Simulation summary

α-SrSiO3 [C2/c] (+1.2% uniaxial strain along [010]) was studied in r2SCAN, where its unit cell dimension a equals 12.33 Å, its unit-cell parameter b equals 7.244 Å, its unit-cell edge length c equals 10.87 Å, its volumetric mass density equals 3.615 g/cm3, its average nearest-neighbor distance equals 1.786 Å and its distance from strontium to the closest atom in its first coordination shell equals 2.464 Å. In the lab, SrSiO3 (C2/c) shows a = 12.305, b = 7.129, c = 10.861 Å (single crystal, single-crystal diffraction, on the paper's own axes). In the lab, unstrained SrSiO3 (monoclinic, C2/c) shows a density of 3.65 g/cm³. V₂O₅ (vanadium pentoxide) [Pbam] was studied in PBEsol (remark: doubtful: it relaxed to a cell whose proportions differ from the given one's by over 8%), where its calculated E_g equals 1.2 eV. As measured, V2O5 (Pmmn) has a band gap of 2.3 eV. Within LDA, HfAuAg₄ [F4̄3m] is found to have a mean density of states in a window of roughly ±0.2 eV centred on E_F of 0.579 states/eV per atom. Within TM, W3Pt [Pm-3n] (+1% biaxial strain in the (001) plane) is found to have a mean density of states in a window of roughly ±0.2 eV centred on E_F of 0.908 states/eV per atom, a strain energy of 6.615 meV atom⁻¹ and a half-trace of the in-plane stress tensor (compression negative) of 6.697 GPa. HfTiIr4Zn2 [I4mm] was studied in r2SCAN, where its mean density of states in a window of roughly ±0.4 eV centred on E_F equals 0.311 states/eV per atom and its total energy with respect to the P4/mmm configuration with 100% unlike-atom pairs equals 61.25 meV atom⁻¹. Within r2SCAN+SOC, Cu5Zn4Al [P4/mmm] is found to have a mean density of states in a window of roughly ±0.2 eV centred on E_F of 0.220 states/eV per atom. Ta₃Nb₂WC₆ [P3m1] was studied in r2SCAN, where its volume equals 11 Å3/atom. HfZr₄MoSi₄ [P4/m] was studied in r2SCAN, where its volume equals 18 Å3/atom.